DFT results

EAM (force field) gives ReW3 (Immm) (+1.5% [001] uniaxial strain) a mean atomic volume of 15 A^3/atom.
PET-OMat-S (machine-learned potential) gives GeHf3O8 (Cmmm) (at a pressure of 3 GPa) a mean atomic volume of 10 A^3/atom.
EDIP (force field) gives zinc-blende CSi (-1.2% [001] uniaxial strain) a lowest Γ-point phonon frequency excluding acoustic modes (imaginary reported as negative) of 1087 cm^-1.
GGA-PBEsol predicts that γ-Ni2O4Si (ferromagnetic order) has a magnetic moment per atom of 0.6 Bohr magnetons per atom.
GGA-PBEsol predicts that Hf2O8TiZr (P2/m) (+1% [001] uniaxial strain) (remark: doubtful) has an effective mass of electrons of 1.49 m0.
LDA predicts that Mo2PtRh (Pmm2) has a DOS within ~0.2 eV of EF of 0.853 states/eV per atom.
SevenNet-0 (machine-learned potential) predicts that As5Ga3In3Sb (Pm) (strained +2.25% in shear between [001] and [010]) has a strain energy Es of 0.745 meV per atom and a tangential stress of 0.383 GPa.
PET-OMat-S (machine-learned potential) gives ZrVO4 (Pmc21) (remark: without LO-TO splitting) a highest optical phonon frequency at Γ of 919 cm^-1.
GGA-PBE gives CsLaO6Zr2 (Amm2) (-3% [010] uniaxial strain) an effective mass of electrons of 0.75 m0.
r²SCANh predicts that Cd2HfO6Sn (P4/m) has a computed lowest direct band-gap energy E_dir of 2.697 eV.
PBE+D2 predicts that a 2D sheet of Cl6MnTi (biaxial in-plane strain ε = -1.2%) has a magnetic moment per atom of 0.6 Bohr magnetons per atom.
PBE+D3(BJ) predicts that I2Mn (P4/mmm) (remark: not the ground state) has a maximum site-projected spin moment of 4.254 μ_B. Experiment gives I2Mn (hexagonal, P-3m1) an ordered moment of 4.6 μB (for Mn, neutron diffraction).
HSEsol gives vacancy-ordered double perovskite Rb2HfCl6 (Fm-3m) a computed lowest direct band-gap energy E_dir of 5.414 eV.
GGA-PBE predicts that As2Ga3N (P3m1) (under uniaxial strain of +1% in the [0001] direction, other dimensions fixed) has a DOS within ~0.2 eV of EF of 0.108 states/eV per atom, a strain energy Es of 0.930 meV per atom and a σ_uniaxial (tensile > 0) of 1.596 GPa.
GGA-PBEsol predicts that R-phase BiFeO3 (+2.4% (0001) biaxial strain) (remark: doubtful) has an effective mass of electrons of 3.20 m0.
LDA predicts that Ba2BiTaO6 (Fm-3m) has an effective mass of electrons of 0.74 m0.
LDA gives h-BN (P6_3/mmc) (+1% [11-20] uniaxial strain) a computed lowest direct band-gap energy E_dir of 3.377 eV. Experimentally, BN (hexagonal layered, P63/mmc) has a smallest direct gap of 6.36 eV (film, 300 K, photocurrent excitation spectroscopy).
r²SCAN gives CdSiO3 (R32) an effective mass of electrons of 0.29 m0.
GGA-PBE gives HfSi8Ti3 (Amm2) a DOS within ~0.4 eV of EF of 0.278 states/eV per atom.
r²SCAN gives scheelite-type KO4Tc (I4_1/a) (at a pressure of 3 GPa) a lowest Γ-point phonon frequency excluding acoustic modes (imaginary reported as negative) of 77.27 cm^-1.
r²SCAN predicts that N2TaW (Pmm2) has a lowest Γ-point phonon frequency excluding acoustic modes (imaginary reported as negative) of 140.4 cm^-1.
LDA gives HfTiV2O8 (Imm2) (+1.6% biaxial strain in the (001) plane) a d_max from V to its first coordination shell of 2.001 Å and an out-of-plane strain ε⊥ for the (001) orientation of -1.130 %.
MS2 predicts that L12 Fe3Ga has a DOS within ~0.2 eV of EF of 0.500 states/eV per atom, a Fermi-surface average of vF of 2.791 10⁵ m/s, a degree of spin polarisation around EF of -17.42 % and a maximum site-projected spin moment of 2.342 μ_B. When Fe3Ga (Fm-3m) is measured, the ordered moment is 2.18 μB (for Fe, 298 K, site D).
MACE-MPA-0 (machine-learned potential) gives O6PbSr2Zr (P4/mmm) (remark: without LO-TO splitting) a highest optical phonon frequency at Γ of 701 cm^-1.
HSE06@PBE predicts that O6Pb2SnZr (R3m) (-0.75% [0001] uniaxial strain) has a computed lowest direct band-gap energy E_dir of 4.508 eV.
optB88-vdW gives CdCu3Ge4O8 (Pm) a DOS within ~0.4 eV of EF of 0.478 states/eV per atom.
GGA-PBEsol predicts that GaN8Sc5Y2 (P4/mmm) has a heat of formation of -1.7 eV atom⁻¹.
r²SCAN predicts that BaMgC2O6 (R-3m) (+1.5% biaxial strain in the (10-10) plane) has a computed VBM–CBM gap of 4.7 eV.
LDA predicts that AlB5P6 (P-62m) has a mean atomic volume of 16 A^3/atom.
LDA predicts that C2SiTa (P6_3mc) has a heat of formation of 0.1 eV atom⁻¹.
optB88-vdW predicts that Cu4AuAgSn4 (Pm) has a heat of formation of 0.1 eV atom⁻¹.
revPBE gives a 2D sheet of Mo2SSe3 (remark: doubtful) a CBM depth below vacuum of 4.0 eV.